DFT results

Crystal & Symmetry & experiment & Method & Remark & E_form [eV/atom] \\
\hline
AlCoY3S7 & P6_3 & - & r2SCAN & doubtful: it includes the strain energy of another functional's geometry & -1.82 \\
Al10WTa & P312 & - & r2SCAN & - & -0.19 \\
NbSi2 & P6/mmm & NbSi2 (P6222): formation enthalpy -161.1 kJ/mol (powder, 298 K, direct synthesis calorimetry) & r2SCAN+rVV10 & - & -0.05 \\
NiRu3 & Imm2 & - & HSE06 & - & 0.20 \\
SnCu8Ca4GeAs6 & I-42m & - & PET-OMAD-S (machine-learned potential) & - & -0.50 \\
Sn6Ru4Y & I-42m & - & MS-B86bl & doubtful: it includes the strain energy of another functional's geometry & -0.37 \\
AlCdF5 & Immm & - & SevenNet-l3i5 (machine-learned potential) & - & -3.00 \\
Pd4In2SnSb & Pm & - & MACE-MPA-0 (machine-learned potential) & doubtful: it relaxed to a cell whose proportions differ from the given one's by over 8% & -0.50 \\
PdCo2Sn4 & R-3m & - & PBEsol & - & -0.22 \\
GaCd2CuSe4 & Pmn2_1 & - & r2SCAN & - & -0.65 \\
Pt5YAs & P4/mmm & - & WC & doubtful: it includes the strain energy of another functional's geometry & -0.72 \\
NaBa4Ta3O12 & Im-3m & - & HSE06 & - & -2.99 \\